- monoclinic Al4CoNi [P2/m]: EAM (force field) atomic volume 15.3 Å³ per atom
- triclinic FeN4 [P-1], -1% biaxial strain in the (001) plane: r2SCAN atomic volume 7.3 Å³ per atom
- monoclinic ZrTiVSi6 [Cm]: HSE06 atomic volume 14.3 Å³ per atom
- trigonal La3Sb2S [P-3m1]: HSE06 atomic volume 31.4 Å³ per atom
- GdZnAsO [R-3m]: SevenNet-0 (machine-learned potential) atomic volume 18.2 Å³ per atom
- hexagonal TeAsCl [P6_3mc]: rVV10 atomic volume 27.6 Å³ per atom
- CdHgO2 [P63/mmc]: MS2 atomic volume 16.6 Å³ per atom [lab value: CdHgO2 (C2/m): volume = 15.04 Å³/atom (diffraction)]
- tetragonal V7Re [I4/mmm]: OFR2 atomic volume 13.2 Å³ per atom
- orthorhombic Mo2Au [Fmmm]: PBEsol atomic volume 15.8 Å³ per atom
- monoclinic InHgBi2As2 [Pm]: HSE06 atomic volume 27.5 Å³ per atom
- cubic Al3BN4 [P-43m], +0.5% biaxial strain in the (110) plane: MS0 atomic volume 9.3 Å³ per atom
- tetragonal HfNb2Mo3 [P4/mmm]: PBEsol atomic volume 16.7 Å³ per atom